First-principles data

compound; space group; case; functional; remark; result; lab value
NiCu; C2/m; +2.4% uniaxial strain along [010]; DFT (r2SCAN); doubtful; density of states within about 0.2 eV of the Fermi energy 1.039 states/eV per atom; -
Mo6BC3; #38; -; r2SCAN+SOC; -; density of states within about 0.2 eV of the Fermi energy 0.540 states/eV per atom; -
Sn2In3Pt3; #25; with the lattice vectors of Pt3Cd3Sn2; DFT (PBEsol); -; density of states within about 0.2 eV of the Fermi energy 0.476 states/eV per atom; -
TiS2; P-3m1; -2.4% uniaxial strain along [1-100]; DFT-LDA; -; "density of states within about 0.2 eV of the Fermi energy 0.219 states/eV per atom; mean Fermi velocity ⟨vF⟩ 4.233 10⁵ m/s; E_strain 5.115 meV atom⁻¹; uniaxial tensile stress (negative in compression) -3.897 GPa"; -
nickel; #225; -; RPBE; -; "density of states within about 0.2 eV of the Fermi energy 1.665 states/eV per atom; mean Fermi velocity ⟨vF⟩ 2.806 10⁵ m/s; spin polarization near the Fermi level -80.29 %; largest local magnetic moment (spin contribution) 0.647 μ_B"; ordered moment = 0.6 μB (fcc, for Ni, 0 K, neutron diffraction)
ordered Sn0.5Ge0.25Si0.25; #25; ε_biax = +2% in the (001) plane, all other strains zero; DFT (r2SCAN); doubtful; density of states within about 0.2 eV of the Fermi energy 0.035 states/eV per atom; -
rutile ruthenia; -; pressure: 3 GPa; DFT (PBEsol); -; density of states within about 0.2 eV of the Fermi energy 0.553 states/eV per atom; -
AlNbTiC; #187; ε_biax = +1% in the (0001) plane, all other strains zero; DFT (PBE); -; density of states within about 0.2 eV of the Fermi energy 0.358 states/eV per atom; -
WC-type VN; P-6m2; +3% uniaxial strain along [1-100]; DFT (PBEsol); -; "density of states within about 0.2 eV of the Fermi energy 0.166 states/eV per atom; E_strain 13.18 meV atom⁻¹; uniaxial tensile stress (negative in compression) 16.94 GPa"; -
MoCoBa2O6; #123; -; DFT (PBE); -; "density of states within about 0.2 eV of the Fermi energy 0.372 states/eV per atom; spin polarization near the Fermi level -58.88 %; largest local magnetic moment (spin contribution) 2.324 μ_B"; MoCoBa2O6 (Fm-3m): ordered moment = 2 μB (for Co, 4 K, neutron diffraction)
Pb3Si5; #38; -; DFT-LDA; -; density of states within about 0.2 eV of the Fermi energy 0.156 states/eV per atom; -
Pb3Ge2Sn; #156; -; r2SCAN+rVV10; -; density of states within about 0.2 eV of the Fermi energy 0.181 states/eV per atom; -
NbSiC2; #186; pressure: 5 GPa; DFT (PBEsol); -; density of states within about 0.2 eV of the Fermi energy 0.413 states/eV per atom; -
ReMoTe4; #187; -; DFT (PBE); -; "density of states within about 0.2 eV of the Fermi energy 0.478 states/eV per atom; spin polarization near the Fermi level 40.11 %; largest local magnetic moment (spin contribution) 0.703 μ_B"; -
A15 Nb3Al; Pm-3n; -; DFT (r2SCAN); doubtful: the average over energy may be far from the value at the Fermi level itself, and can even change the other way; density of states within about 0.2 eV of the Fermi energy 1.501 states/eV per atom; -
WV2HfN2; #99; -; DFT (PBEsol); -; "density of states within about 0.2 eV of the Fermi energy 0.538 states/eV per atom; Drude plasma energy ħω_p averaged over directions 5.696 eV; intraband plasma frequency ωp (E ∥ ab) 6.329 eV; ħω_p,c 4.149 eV; ρ0λ averaged over transport directions 8.218 10⁻¹⁶ Ω m²; in-plane ρλ product 6.877 10⁻¹⁶ Ω m²"; -
RuCoNi; C2/m; -; vdW-DF-C09; -; "density of states within about 0.2 eV of the Fermi energy 1.455 states/eV per atom; spin polarization near the Fermi level -17.44 %; largest local magnetic moment (spin contribution) 1.398 μ_B"; -
Mo3TiC4; #156; -; DFT (PBE); -; density of states within about 0.2 eV of the Fermi energy 0.482 states/eV per atom; -
Hg4P; #166; -; DFT (PBE); -; density of states within about 0.2 eV of the Fermi energy 0.507 states/eV per atom; -
1T-platinum(IV) selenide; #164; under uniaxial strain of +2% in the [0001] direction; rev-vdW-DF2; -; "density of states within about 0.2 eV of the Fermi energy 0.194 states/eV per atom; mean Fermi velocity ⟨vF⟩ 3.785 10⁵ m/s; E_strain 0.695 meV atom⁻¹; uniaxial tensile stress (negative in compression) 0.499 GPa"; -
MoCuCo2; P4/mmm; on the lattice of TaCuCo2; WC; -; "density of states within about 0.2 eV of the Fermi energy 1.170 states/eV per atom; mean Fermi velocity ⟨vF⟩ 2.472 10⁵ m/s; largest local magnetic moment (spin contribution) 0.000 μ_B"; -
CuSr2O2I2; -; two-dimensional (2D) nanosheet, in-plane strain: +1%, biaxial; PW91; doubtful; density of states within about 0.2 eV of the Fermi energy 0.156 states/eV per atom; -
ordered Ta0.5Nb0.5P; #187; pressure: 16 GPa; DFT (PBE); -; "density of states within about 0.2 eV of the Fermi energy 0.164 states/eV per atom; mean Fermi velocity ⟨vF⟩ 3.714 10⁵ m/s"; -
AlB2-type YB2; P6/mmm; -; DFT (PBEsol); -; "density of states within about 0.2 eV of the Fermi energy 0.329 states/eV per atom; mean Fermi velocity ⟨vF⟩ 6.031 10⁵ m/s"; -